Computed values

Within OFR2, antiperovskite Ca3SnO (space group No. 221) (-1.5% biaxial strain parallel to (110)) is found to have an atomic volume of 21.4 Å3/atom. In experiments on unstrained Ca3SnO (Pm-3m), the volume is 22.59 Å³/atom (diffraction).
Within DFT-PBEsol, VAu6Zn (space group P4/mmm) is found to have an atomic volume of 16.6 Å3/atom.
Within rMS-RPBEl, VNiSb (space group No. 194) (remark: doubtful: it includes the strain energy of another functional's geometry) is found to have a ΔH_f of -0.18 eV/atom.
V6RuPd (space group No. 200) was studied in DFT-PBEsol, where its ΔH_f equals -0.22 eV/atom.
PbHgSe2 (space group No. 122) was studied in DFT-PBEsol (remark: without LO-TO splitting), where its highest phonon wavenumber at q = 0 (without LO–TO splitting) equals 161 cm⁻¹.
Within DFT (r2SCAN), CuCrO4 (space group Cmcm) (-0.8% uniaxial strain along [100]) is found to have a net magnetization of 0.17 Bohr magnetons per atom.
NaAg3HfTe4 (space group No. 215) was studied in DFT (r2SCAN), where its average electron effective mass equals 2.49 m_e.
Within PET-OMat-S (machine-learned potential), FeCoB2 (space group No. 11) (P21/m site ordering, fraction of unlike pairs = 60%) is found to have an atomic volume of 7.9 Å3/atom.